DFT results

C2 Ge1 Sn1 in R3m
functional: LDA
density of states within about 0.2 eV of the Fermi energy: 0.064 states/eV per atom

L10 MnAl
functional: GGA-PBEsol
density of states within about 0.2 eV of the Fermi energy: 0.538 states/eV per atom
average Fermi velocity: 4.671 10⁵ m/s
electron spin polarization in an energy window around EF: -39.24 %
isotropic shear modulus μ (Hill approximation): 89.62 GPa
aggregate Young's modulus Y (VRH): 223.5 GPa
elastic stiffness coefficient c11: 309.6 GPa

Fe2 Mo2 Nb1 Sc1 in Imm2, uniaxially strained by +1% along [010], zero transverse strain
functional: GGA-PBEsol
density of states within about 0.2 eV of the Fermi energy: 1.054 states/eV per atom
strain-induced change in total energy: 1.334 meV per atom
uniaxial normal stress (compression negative): 3.242 GPa

S2 Se2 Ta1 W1 in P6̄m2
functional: LDA
density of states within about 0.2 eV of the Fermi energy: 0.454 states/eV per atom

C1 N3 Ti4 in Cmmm
functional: TPSS
density of states within about 0.2 eV of the Fermi energy: 0.366 states/eV per atom

Al4 Ni1 Rh1 Ru2 in R3̄m, uniaxial strain ε = -2% along [0001]
functional: SCAN
density of states within about 0.2 eV of the Fermi energy: 0.175 states/eV per atom

Co2 Ni1 Pt1 Si4 in Pm, (010)-plane biaxial strain: +1%
functional: GGA-PBE
density of states within about 0.2 eV of the Fermi energy: 0.320 states/eV per atom

Nb1 O4 Ti1 in Cmmm, [001], [010] shear strain component = +1.5%
functional: GGA-PBEsol
density of states within about 0.2 eV of the Fermi energy: 0.569 states/eV per atom
strain-induced change in total energy: 0.767 meV per atom
shear component of the stress tensor: 1.483 GPa

MoReS4 in P-6m2
functional: r²SCAN
density of states within about 0.2 eV of the Fermi energy: 0.397 states/eV per atom
electron spin polarization in an energy window around EF: 61.88 %
largest atomic spin magnetic moment: 0.771 μ_B

Ag1 In1 Se1 in P4/mmm, in the InNaSe lattice
functional: optB86b-vdW
remark: doubtful
density of states within about 0.2 eV of the Fermi energy: 0.364 states/eV per atom
average Fermi velocity: 6.107 10⁵ m/s

alpha-SnO in P4/nmm, -1.5% biaxial strain in the (001) plane
functional: rev-vdW-DF2
density of states within about 0.2 eV of the Fermi energy: 0.046 states/eV per atom

A15 V₃Ge in Pm3̄n
functional: r²SCAN+rVV10
density of states within about 0.2 eV of the Fermi energy: 1.410 states/eV per atom

RuCo2Si6 in P-3m1
functional: rSCAN
density of states within about 0.2 eV of the Fermi energy: 0.319 states/eV per atom

PbGeAs2 in R3m
functional: GGA-PBE
density of states within about 0.2 eV of the Fermi energy: 0.156 states/eV per atom
average Fermi velocity: 3.441 10⁵ m/s

N1 W2 in P3̄1m
functional: r²SCAN
remark: doubtful
density of states within about 0.2 eV of the Fermi energy: 0.496 states/eV per atom

Fe1 La2 O6 Sc1 in P4/mmm
functional: GGA-PBE
density of states within about 0.2 eV of the Fermi energy: 0.443 states/eV per atom
electron spin polarization in an energy window around EF: -78.30 %

C2 Hf4 N3 Zr1 in Imm2, (001)-plane biaxial strain: +0.5%
functional: vdW-DF-cx
density of states within about 0.2 eV of the Fermi energy: 0.270 states/eV per atom

Fe2 Mn2 Ni3 Pd1 in Pmmm
functional: r²SCAN
density of states within about 0.2 eV of the Fermi energy: 0.527 states/eV per atom
electron spin polarization in an energy window around EF: -45.20 %
largest atomic spin magnetic moment: 3.768 μ_B

KCrH3 in Pm-3m
functional: LDA (VWN)
remark: doubtful
density of states within about 0.2 eV of the Fermi energy: 0.142 states/eV per atom
electron spin polarization in an energy window around EF: 65.76 %

rock-salt TiC in Fm3̄m
functional: GGA-PBEsol
density of states within about 0.2 eV of the Fermi energy: 0.150 states/eV per atom
isotropic shear modulus μ (Hill approximation): 188.9 GPa
aggregate Young's modulus Y (VRH): 459.5 GPa
elastic stiffness coefficient c11: 559.9 GPa
elastic stiffness coefficient c12: 125.3 GPa
elastic stiffness coefficient c44: 172.0 GPa
experiment: shear modulus 193.1 GPa, Young's modulus 451 GPa (fcc), C11 500 GPa, C12 113 GPa (NaCl structure), C44 180.9 GPa (single crystal, 298 K)

CdSnO2 in P4/mmm
functional: GGA-PBE
density of states within about 0.2 eV of the Fermi energy: 0.118 states/eV per atom

Al1 Cu1 in R3̄m, (0001)-plane biaxial strain: -1%
functional: r²SCAN
density of states within about 0.2 eV of the Fermi energy: 0.307 states/eV per atom
average Fermi velocity: 9.296 10⁵ m/s

B2 Co1 Fe1 in Pmn2₁
functional: LAK
density of states within about 0.2 eV of the Fermi energy: 0.600 states/eV per atom
electron spin polarization in an energy window around EF: -39.23 %
largest atomic spin magnetic moment: 2.225 μ_B

Gd1 Tl1 Zn1 in P6₃/mmc
functional: PBE+U
remark: doubtful
density of states within about 0.2 eV of the Fermi energy: 0.458 states/eV per atom
electron spin polarization in an energy window around EF: -13.32 %